DFT results

HfTi2IrSi4 in Pm, +2.4% biaxial strain in the (001) plane / DFT (PBE) / density of states within about 0.2 eV of the Fermi level: 0.513 states/eV per atom / energy relative to the unstrained cell: 11.20 meV/atom / mean in-plane stress, positive in tension: 4.955 GPa
α-quartz SiO2 in P3121 / r2SCAN meta-GGA (remark: doubtful: it includes the strain energy of another functional's geometry) / energy relative to the P6222 structure: -8.05 meV/atom
AgLi<sub>2</sub>MnO<sub>3</sub> in P4<sub>2</sub>/mnm / r2SCAN meta-GGA / net moment: 0.5 μB/atom
rock-salt nickel monoxide / rVV10 (remark: not the ground state) / net moment: 0.9 μB/atom
Cu2ZrP2 in P-3m1, +2.4% uniaxial strain along [0001] / DFT-LDA / density of states within about 0.2 eV of the Fermi level: 0.153 states/eV per atom / energy relative to the unstrained cell: 5.300 meV/atom / uniaxial stress, positive in tension: 4.709 GPa
L12 Cu3Ag in Pm-3m, +1% biaxial strain in the (001) plane / DFT-LDA / calculated band gap: 0.0 eV
tetragonal barium titanium oxide in P4mm / GW (G0W0@LDA) / calculated band gap: 3.4 eV; vs experimental value: band gap = 3.2 eV
PdP2 in C2/c / DFT (PBEsol) / calculated smallest direct gap: 0.572 eV
SnGe3O7 in C2 / DFT (PBEsol) / hole mass (harmonic mean over directions): 1.875 m_e
ordered BaZr<sub>0.5</sub>Hf<sub>0.5</sub>O<sub>3</sub> in P4/mmm / DFT (PBE) / energy of formation: -3.4 eV/atom
ordered Rb<sub>0.4</sub>K<sub>0.6</sub>Cl in C2/m / DFT (PBEsol) / calculated band gap: 5.0 eV
MoTa in R-3m / LAK (remark: doubtful: it includes the strain energy of another functional's geometry) / energy of formation: 0.3 eV/atom
CGa<sub>2</sub>O in P-6m2 / DFT-LDA / density of states within about 0.2 eV of the Fermi level: 0.087 states/eV per atom
metallic silver (Ag) in Fm-3m, -3% axial strain in the [110] direction / MACE-MPA-0 (machine-learned potential) / volume: 18 Å³/atom; vs experimental value: unstrained Ag (Fm-3m): volume = 17.05 Å³/atom (293 K, diffraction)
Al<sub>2</sub>NbNi in I-4m2, +3% (001) biaxial strain, out-of-plane dimension fixed / DFT (PBEsol) (remark: without LO-TO splitting) / top optical phonon: 345 cm-1
alpha-GaHO<sub>2</sub> / HSE06 hybrid DFT / calculated smallest direct gap: 5.054 eV; vs experimental value: GaHO2 (α, orthorhombic, Pnma): optical gap = 5.27 eV (direct allowed, sol-gel film on quartz annealed at 300 C, UV-VIS absorption)
AsBiGe<sub>2</sub>Te<sub>5</sub> in P3m1 / HSEsol / calculated band gap: 0.6 eV
molybdenum monocarbide (MoC) in Fm-3m, at the lattice parameters of VC / DFT-LDA / density of states within about 0.2 eV of the Fermi level: 0.524 states/eV per atom
ordered Hf<sub>0.5</sub>Zr<sub>0.5</sub>Se<sub>2</sub> in Pc, (010) in-plane biaxial strain of +2% / DFT (PBE) / lattice constant a: 6.546 Å / lattice constant b: 6.637 Å / lattice constant c: 6.613 Å / density: 6.769 g/cm³ / mean distance to the nearest neighbour: 2.659 Å / shortest distance from Zr to its first shell of neighbours: 2.601 Å
ordered Hf<sub>0.5</sub>Ti<sub>0.5</sub>O<sub>2</sub> in C2/m, (001) in-plane biaxial strain of +1.6% / DFT (PBEsol) / longest distance from Ti to its first shell of neighbours: 2.009 Å / strain normal to the (001) plane: -1.446 %
Mn2OTe in Pmm2 / PET-OMat-S (machine-learned potential) (remark: doubtful: it relaxed to a cell whose proportions differ from the given one's by over 8%) / shear modulus (Hill average): 24.84 GPa / Young's modulus (Hill average): 65.55 GPa / Poisson's ratio (Hill average): 0.319 / longitudinal speed of sound in a polycrystal: 4.336 km/s / transverse speed of sound in a polycrystal: 2.233 km/s / elastic Debye temperature: 269.3 K
IrRu<sub>5</sub> in P-6m2 / DFT-LDA / density of states within about 0.2 eV of the Fermi level: 0.807 states/eV per atom
BCZr<sub>2</sub> in P4/mmm, at the lattice parameters of Zr<sub>2</sub>CN / r2SCAN meta-GGA / elastic Debye temperature: 677.3 K
ordered W<sub>0.25</sub>Mo<sub>0.75</sub>S<sub>2</sub> in Cm / rev-vdW-DF2 (remark: doubtful) / mean electron mass: 0.61 m_e
Hf<sub>2</sub>O<sub>6</sub>Sn in P-3m1 / DFT (PBEsol) / mean electron mass: 0.58 m_e
Co5Cu in P-62m, +2.4% uniaxial strain along [1-100] / vdW-DF2 / net moment: 1.3 μB/atom
L12 FeNi<sub>3</sub>, +1% axial strain in the [001] direction / r2SCAN meta-GGA / calculated band gap: 0.0 eV
CoNiRuSi<sub>6</sub> in P3m1, under 5 GPa pressure / SevenNet-0 (machine-learned potential) / volume: 13 Å³/atom
AsBiFe<sub>2</sub>K in I4mm, (100) in-plane biaxial strain of +2.25% / MACE-MPA-0 (machine-learned potential) / energy relative to the unstrained cell: 0.807 meV/atom / mean in-plane stress, positive in tension: 0.387 GPa
alpha-gallia / DFT (PBE) / calculated band gap: 2.4 eV; vs experimental value: band gap = 5.1 eV (α, corundum)
gallium monosulfide (GaS), nanosheet / DFT-LDA (remark: doubtful) / hole mass (harmonic mean over directions): 3.862 m_e
ordered CsPbCl<sub>1.5</sub>I<sub>1.5</sub> in P-4m2, under 6 GPa pressure / DFT (PBE) / calculated smallest direct gap: 1.404 eV